Simulation summary

| crystal | space group | functional | result | measured |
|---|---|---|---|---|
| Sr2LuNbO6 double perovskite | - | r²SCAN | static permittivity 32 | - |
| monoclinic NaLuHg2O4 | C2/m | PBEsol | volume 16 Å³ per atom | - |
| Cs2Ti6O13 | C2/m | HSE06 | static permittivity 50 | - |
| tetragonal TiBeP | P4/nmm | r²SCAN | volume 12 Å³ per atom | - |
| anatase-type zirconium(IV) oxide | - | r²SCAN | energy of formation -3.7 eV per atom | ZrO2 (phase not stated): formation enthalpy -1101 kJ/mol (298 K) |
| rhombohedral RaRuCl6 | R-3m | r2SCAN+rVV10 | energy of formation -1.6 eV per atom | - |
| monoclinic mercuric molybdate (HgMoO4) | C2/c | the Bethe-Salpeter equation (on r2SCAN's bands) | binding energy of the lowest singlet exciton by the Bethe-Salpeter equation 0.521 eV; height of the first bright exciton above the lowest singlet 162 meV; total oscillator strength of the first bright exciton 0.33 per nm³; best-polarised oscillator strength of the first bright exciton 1.0 per nm³; height of the lowest singlet exciton above the lowest triplet 248.0 meV | - |
| orthorhombic potassium vanadium trioxide (KVO3) | Pbcm | r²SCAN | volume 16 Å³ per atom | volume 15.87 Å³/atom (diffraction) |
| TeO2 | Pnma | r2SCAN+rVV10 | energy of formation -1.1 eV per atom | TeO2 (P41212): formation enthalpy -77.58 kcal/mol (291 K) |
| rhombohedral caesium lithium molybdate (CsLiMoO4) | R3 | r2SCAN+U | net moment 0.0 μB per atom | - |
| tetragonal Zr8MoTc | P4/m | PET-OMAD, Reuss's bound at 300 K (on a structure that the potential relaxed and DFT didn't) | Reuss bulk modulus at 300 K by a learned potential 91 GPa | - |
| orthorhombic Ru2Rh | Cmcm | LDA | reflectance at 58.4 nm by TDDFT 31.6 %; reflectance at 30.4 nm by TDDFT 0.99 %; depth of absorption at 58.4 nm by TDDFT 3.8 nm; depth of absorption at 30.4 nm by TDDFT 17.2 nm | - |
| tetragonal MgBeF4 | I41/a | r²SCAN | volume 9 Å³ per atom | - |
| tetragonal KMgBi | P4/nmm | r2SCAN+rVV10 | density 4.57 g/cm³; energy above competing phases -153 meV/atom; cohesive energy 2.38 eV/atom | - |
| Tb2Mg3Si3O12 | Iba2 | r²SCAN | volume 11 Å³ per atom | - |
| hexagonal NaPd2S3 | P63mc | r2SCAN+rVV10 | energy of formation -0.6 eV per atom | - |
| orthorhombic aluminum(III) oxide (Al2O3) | Cmc21 | HSE06, on the structure from r2SCAN | electronic permittivity in HSE06 3.01 | Al2O3 (R-3c): electronic permittivity 3.1 (single crystal, 300 K) |
| tetragonal manganous bromide (MnBr2) | I-42d | r2SCAN+U+rVV10 | largest atomic moment 4.41 μB; magnetisation 0.00 T; lead of parallel spins over the best other order -40 meV per magnetic atom | MnBr2 (CdI2 type, P-3m1): ordered moment 5 μB (for Mn) |
| hexagonal silicon monoarsenide (SiAs) | P63/mmc | r2SCAN+rVV10 | energy of formation -0.1 eV per atom | - |
| Y2PaC2H3 | R-3m | PBEsol | rise of pressure for each kelvin at fixed volume and 300 K by PBEsol 3.79 MPa/K; absolute value of the mean linear thermal expansion at 300 K by PBEsol 9.3 10⁻⁶/K | - |
| CsVWO6 | P1 | r²SCAN | static permittivity 54 | - |
| tetragonal SrRu2Sb2 | I4/mmm | r²SCAN | mean ε2 of the transitions between bands from 800 to 2500 nm 16.0; mean absorption of a small sphere in water from 700 to 1350 nm 6.6 μm² per μm³; mean absorption of a small sphere in water from 400 to 700 nm 17.7 μm² per μm³ | - |
| orthorhombic CuGaSeS | I212121 | r²SCAN | net moment 0.0 μB per atom | - |
| orthorhombic gallium(II) oxide (GaO) | Imm2 | evGW0 | calculated band gap 3.9 eV | - |
| orthorhombic Cd2PI | Pna21 | r²SCAN | energy of formation -0.4 eV per atom | - |
| chalcopyrite AgGaSe2 | I-42d | r2SCAN+rVV10 | calculated Kane energy of the transition across the least direct gap 2.75 eV; calculated height of the onset of absorption above the band gap 0.27 eV | - |
| orthorhombic distrontium stannate (Sr2SnO4) | Cmce | r²SCAN | energy of formation -2.6 eV per atom | - |
| Ag2BeSiTe4 | I-4 | r²SCAN | energy of formation -0.2 eV per atom | - |
| Zr3NbFe8 | R3m | r²SCAN | spin polarisation of the current 5 %; lowest plasma frequency of any direction 3.05 eV; highest plasma frequency of any direction 3.39 eV; resistivity times mean free path 14.5 10⁻¹⁶ Ω m²; resistivity times mean free path, along the best axis 13.5 10⁻¹⁶ Ω m²; resistivity times mean free path, along the worst axis 16.7 10⁻¹⁶ Ω m² | - |
| rhombohedral Li2AgBiSe3 | R3m | HSE06 | calculated band gap 1.0 eV | - |
| TlBa2PbO6 | R-3 | PBEsol | density 8.28 g/cm³; states at Fermi level 0.53 per eV per atom | - |
| trigonal barium copper tin sulfide (BaCu2SnS4) | P3121 | HSE06 | calculated least direct gap 1.62 eV; calculated band gap with spin-orbit coupling 1.60 eV | band gap 1.88 eV (UV-vis diffuse reflectance) |